Formula; Symmetry; Case; Method; Remark; Result; experimental value
InGa4P5; R3m, no. 160; -1% [0001] uniaxial strain; DFT (PBEsol); -; "energy relative to the unstrained cell 0.990 meV/atom; uniaxial stress, positive in tension -1.498 GPa"; -
Heusler TiCo2Ga; -; +4.5% biaxial strain in (001), no Poisson relaxation; DFT (r2SCAN); doubtful; "mean distance to the nearest neighbour 2.584 Å; shortest distance from Co to its first shell of neighbours 2.584 Å; longest distance from Co to its first shell of neighbours 2.584 Å"; -
diamond cubic silicon; Fd-3m, no. 227; -; PET-OMat-S (machine-learned potential); -; volume 20 Å³ per atom; volume = 20.02 Å³/atom (300 K, diffraction)
Mg3Hf2TiIr3Ga3; Imm2, no. 44; under biaxial strain of +2.4% in the (001) plane; hybrid DFT (HSE06); -; calculated band gap 1.4 eV; -
CaSc2Cu3; P4/mmm; -; DFT (PBEsol); -; energy of formation -0.2 eV per atom; -
Sn2HfSiO6; R3, no. 146; -3% biaxial strain in (0001), no Poisson relaxation; r²SCAN+rVV10; -; "energy relative to the unstrained cell 24.59 meV/atom; mean in-plane stress, positive in tension -9.193 GPa"; -
CaSnS2; P4/mmm, no. 123; -; WC; -; energy of formation -1.4 eV per atom; -
Ag2Cu2Al5In3; Fmm2; -; PET-OMat-S (machine-learned potential); -; volume 20 Å³ per atom; -
Ba2N2Te; C2/m, no. 12; -; DFT (r2SCAN); -; density of states within about 0.2 eV of the Fermi level 0.473 states/eV per atom; -
Ta3Mn3Ir3Al2Tl; Imm2, no. 44; -; DFT (PBEsol); -; volume 14 Å³ per atom; -
ZrPtSi; Pnma, no. 62; -; DFT (r2SCAN); -; bulk modulus 197 GPa; -
A15 Nb3Pt; -; -; DFT (PBEsol); -; "density of states within about 0.2 eV of the Fermi level 1.264 states/eV per atom; shear modulus (Hill average) 89.17 GPa; Young's modulus (Hill average) 236.3 GPa; elastic constant C11 410.1 GPa; elastic constant C12 132.1 GPa; elastic constant C44 65.73 GPa"; -